formula	symmetry	system	theory	remark	result	experiment
Li2IrH2	I4/mmm	-	r2SCAN meta-GGA	-	atomic volume 9 Å3/atom	-
LiBO2	Pca21	-	r2SCAN meta-GGA	-	calculated smallest direct band-gap energy Eg,dir 6.72 eV	LiBO2 (P21/c): optical gap 7.56 eV (vacuum-UV transmission cutoff)
AgLuTe2	P3m1, #156	-	HSE06 hybrid DFT	-	calculated smallest direct band-gap energy Eg,dir 2.50 eV	-
Zn3LuK2Ge3	P3m1, #156	-	r2SCAN meta-GGA	-	atomic volume 25 Å3/atom	-
In2WTi2Li	P4/mmm, #123	-	r2SCAN meta-GGA	-	atomic volume 18 Å3/atom	-
AlMgKF6	Imma, #74	-	r2SCAN+rVV10	-	frequency of the lowest Γ-point optical mode -45 1/cm; highest optical phonon frequency for q → 0 including the nonanalytic term 727 1/cm	-
NaAsTe2	R-3m, #166	temperature: 600, carriers: holes, doping: 19	strained cells' stresses (r2SCAN+rVV10)	-	longitudinal modulus used as AMSET input 68 GPa	-
Ni2LaH4	P6/mmm, #191	-	r2SCAN meta-GGA	the magnetic order is undecided	largest site-resolved magnetic moment 0.46 Bohr magnetons; saturation magnetisation μ_0M_s 0.15 T; absolute spin polarisation at the Fermi level 13 %; energy gain of the FM state over the most stable alternative spin configuration 2 meV per magnetic atom	-